DFT results

monoclinic LaO4Ta (#15) / DFT-PBEsol / cell volume per atom 13.5 Å³ per atom [observed: LaO4Ta (Cmc21): volume 13.63 Å³/atom (diffraction)]